Calculated properties

At the PBEsol level, Hg$_\text{Ga}$ in Fe$_2$GaNi (I4/mmm, tetragonal) (substituted fraction x = 1/9) shows a cell parameter a of 3.493 angstrom, a lattice constant c of 7.570 angstrom, an average of the 12 shortest interatomic distances from the doping site of 2.597 angstrom and a volumetric strain based on volume per atom of 1.857 %.
At the r2SCAN level, I$_5$In$_2$Tl$_3$ (C2/m, monoclinic) shows a cell parameter a of 16.47 angstrom, a unit cell dimension b of 4.966 angstrom and a lattice constant c of 12.16 angstrom.
At the HSE06 level, FeSSe (P2$_1$3, cubic) shows a cell parameter a of 5.608 angstrom, a calculated density of 6.284 g/cc, an average nearest-neighbor distance of 2.264 angstrom and a minimum atomic pair distance r$_{min}$ of 2.244 angstrom.
At the r2SCAN level, N$_\text{S}$ (next to 4 Cd) in Cd$_4$S$_5$Zn (I-4, tetragonal) (6.67% N doping) shows a cell parameter a of 9.046 angstrom, a lattice constant c of 5.738 angstrom, an average of the 4 shortest interatomic distances from the doping site of 2.185 angstrom and a volumetric strain based on volume per atom of -2.900 %.
According to r2SCAN, Rh$_\text{Ti}$ in L10 titanium aluminide (substituted fraction x = 1/16) has a cell parameter a of 2.808 angstrom, a lattice constant c of 4.033 angstrom, an average of the 12 shortest interatomic distances from the doping site of 2.791 angstrom and a volumetric strain based on volume per atom of -0.979 %.
According to r2SCAN, Au$_\text{Ge}$ in chalcopyrite-type zinc germanium phosphide (substituted fraction x = 1/8) has a cell parameter a of 5.460 angstrom, a lattice constant c of 10.71 angstrom, an average of the 4 shortest interatomic distances from the doping site of 2.387 angstrom and a volumetric strain based on volume per atom of 0.243 %.
At the r2SCAN level, AlAuLiSc (F-43m, cubic) shows a cell parameter a of 6.401 angstrom, a calculated density of 6.986 g/cc, an average nearest-neighbor distance of 2.772 angstrom and a minimum atomic pair distance r$_{min}$ of 2.772 angstrom.
At the r2SCAN level, Cu substituting for Ag (site 2 of 2) in BaAg2SnS3Se (P1) (1 in 8) shows a cell parameter a of 6.436 angstrom, a unit cell dimension b of 6.524 angstrom, a lattice constant c of 6.519 angstrom, an average of the 5 shortest interatomic distances from the doping site of 2.631 angstrom and a volumetric strain based on volume per atom of -0.587 %.
At the r2SCAN level, Cd$_\text{Ga}$ (site 1 of 3) in AuGa$_4$Pd$_3$Sr$_2$ (P-4m2, tetragonal) (substituted fraction x = 1/16) shows a cell parameter a of 4.502 angstrom, a lattice constant c of 10.12 angstrom, an average of the 4 shortest interatomic distances from the doping site of 2.712 angstrom and a volumetric strain based on volume per atom of 0.885 %.
According to r2SCAN, Ba$_3$ClInS$_4$ (I4/mcm, tetragonal) has a cell parameter a of 8.406 angstrom and a lattice constant c of 14.50 angstrom. In the lab, it shows a = 8.361, c = 14.381 Å (296 K, diffraction).
According to r2SCAN, Ba$_\text{K}$ in potassium tetrafluorobromate (I4/mcm, tetragonal) (substituted fraction x = 1/4) has a cell parameter a of 6.210 angstrom, a lattice constant c of 11.22 angstrom, an average of the 8 shortest interatomic distances from the doping site of 2.680 angstrom and a volumetric strain based on volume per atom of 2.855 %.
At the r2SCAN level, Li$_\text{Mg}$ in MgRhRuZr (P4mm, tetragonal) (substituted fraction x = 1/8) shows a cell parameter a of 3.215 angstrom, a lattice constant c of 6.216 angstrom, an average of the 14 shortest interatomic distances from the doping site of 2.920 angstrom and a volumetric strain based on volume per atom of -0.749 %.
At the PBEsol level, Bi$_\text{Ge}$ in CdGeO$_4$Sn (Pmc2$_1$, orthorhombic) (substituted fraction x = 1/4) shows a cell parameter a of 3.209 angstrom, a unit cell dimension b of 9.757 angstrom, a lattice constant c of 6.042 angstrom, an average of the 3 shortest interatomic distances from the doping site of 2.265 angstrom and a volumetric strain based on volume per atom of 3.349 %.
According to r2SCAN, Ni$_\text{Cu}$ (8-fold site) in Ag$_5$Cu$_4$ (I4/mmm, tetragonal) (12.5% Ni doping) has a cell parameter a of 2.854 angstrom, a lattice constant c of 32.33 angstrom, an average of the 8 shortest interatomic distances from the doping site of 2.445 angstrom and a volumetric strain based on volume per atom of -0.539 %.
According to r2SCAN, Al$_4$NP$_3$ (Amm2, orthorhombic) has a cell parameter a of 3.675 angstrom, a unit cell dimension b of 7.392 angstrom and a lattice constant c of 10.37 angstrom.
According to r2SCAN, CrPt$_3$ (P6$_3$/mmc, hexagonal) has a cell parameter a of 5.490 angstrom, a lattice constant c of 9.072 angstrom, a calculated density of 17.88 g/cc, an average nearest-neighbor distance of 2.744 angstrom and a minimum atomic pair distance r$_{min}$ of 2.743 angstrom.
At the HSE06 level, Sb$_\text{S}$ (next to 2 Cd and 2 Mg) in CdMg$_2$S$_5$Zn$_2$ (I-4m2, tetragonal) (substituted fraction x = 1/25) shows a cell parameter a of 3.964 angstrom, a lattice constant c of 28.52 angstrom, an average of the 4 shortest interatomic distances from the doping site of 2.747 angstrom and a volumetric strain based on volume per atom of 1.464 %.
According to r2SCAN, In$_\text{Mo}$ in Al$_5$Mo (R-3c, rhombohedral) (substituted fraction x = 1/8) has a cell parameter a of 4.912 angstrom, a lattice constant c of 26.61 angstrom, an average of the 12 shortest interatomic distances from the doping site of 2.894 angstrom and a volumetric strain based on volume per atom of 1.888 %.
According to HSE06, Al$_6$As$_3$InP$_4$ (R3m, rhombohedral) has a cell parameter a of 3.976 angstrom and a lattice constant c of 68.23 angstrom.
At the r2SCAN level, LaN$_4$NiZr$_2$ (Cmcm, orthorhombic) shows a cell parameter a of 3.285 angstrom, a unit cell dimension b of 11.10 angstrom and a lattice constant c of 11.15 angstrom.
At the r2SCAN level, Ni$_\text{Fe}$ in Fe$_2$S$_2$Tl (I4/mmm, tetragonal) (substituted fraction x = 1/10) shows a cell parameter a of 3.642 angstrom, a lattice constant c of 13.17 angstrom, an average of the 4 shortest interatomic distances from the doping site of 2.243 angstrom and a volumetric strain based on volume per atom of 0.393 %.
According to r2SCAN, Au$_\text{Rh}$ (site 2 of 3) in As$_3$MgRh$_4$Sr$_2$ (C222, orthorhombic) (substituted fraction x = 1/12) has a cell parameter a of 6.015 angstrom, a unit cell dimension b of 5.973 angstrom, a lattice constant c of 10.56 angstrom, an average of the 4 shortest interatomic distances from the doping site of 2.659 angstrom and a volumetric strain based on volume per atom of 1.324 %.
According to r2SCAN, S$_\text{O}$ (next to 4 Y) in O$_{12}$TaY$_6$ (R-3, rhombohedral) (4.17% S doping) has a cell parameter a of 9.835 angstrom, a lattice constant c of 9.373 angstrom and a volumetric strain based on volume per atom of 2.478 %.
According to r2SCAN, C$_6$Si$_5$W (Pmm2, orthorhombic) has a cell parameter a of 3.057 angstrom, a unit cell dimension b of 9.466 angstrom and a lattice constant c of 4.470 angstrom.
At the r2SCAN level, Hf2PtSi2 (P4/mbm) shows a cell parameter a of 6.344 angstrom, a lattice constant c of 4.056 angstrom, a calculated density of 12.37 g/cc, an average nearest-neighbor distance of 2.512 angstrom and a minimum atomic pair distance r$_{min}$ of 2.334 angstrom.
According to r2SCAN, CdK$_2$O$_7$P$_2$ (C2/c, monoclinic) has a cell parameter a of 9.774 angstrom, a unit cell dimension b of 5.561 angstrom, a lattice constant c of 12.79 angstrom and an angle β between the conventional lattice vectors a and c of 106.9 deg. Experimentally, it has a = 9.737, b = 5.548, c = 12.766 Å (single crystal, single-crystal diffraction, on the paper's own axes).
At the r2SCAN level, MgO$_4$SiZn (Cm, monoclinic) shows a cell parameter a of 10.16 angstrom, a unit cell dimension b of 6.000 angstrom and a lattice constant c of 7.030 angstrom.
At the r2SCAN level, S$_\text{O}$ (site 4 of 4) in O$_8$ScTa$_2$Y (C2, monoclinic) (substituted fraction x = 1/16) shows a cell parameter a of 7.032 angstrom, a unit cell dimension b of 10.98 angstrom, a lattice constant c of 5.101 angstrom, an average nearest-neighbor distance at the doped site of 2.368 angstrom and a volumetric strain based on volume per atom of 4.961 %.
At the PBEsol level, CHf$_3$N$_4$Zr$_2$ (I4mm, tetragonal) shows a cell parameter a of 3.214 angstrom, a lattice constant c of 22.75 angstrom, a calculated density of 11.11 g/cc, an average nearest-neighbor distance of 2.249 angstrom and a minimum atomic pair distance r$_{min}$ of 2.234 angstrom.
At the r2SCAN level, Sn$_\text{Al}$ in AlCo$_4$Ti$_3$ (P4/mmm, tetragonal) (substituted fraction x = 1/4) shows a cell parameter a of 4.198 angstrom, a lattice constant c of 5.937 angstrom, an average of the 8 shortest interatomic distances from the doping site of 2.638 angstrom and a volumetric strain based on volume per atom of 1.728 %.
At the r2SCAN level, BaBiO$_6$Os (P312, trigonal) shows a cell parameter a of 5.610 angstrom and a lattice constant c of 5.551 angstrom.
According to r2SCAN, Zn replacing B in BSi₂P (I4̄2d) (1-in-10 replacement) has a cell parameter a of 5.000 angstrom, a lattice constant c of 9.974 angstrom, an average of the 4 shortest interatomic distances from the doping site of 2.274 angstrom and a volumetric strain based on volume per atom of 2.522 %.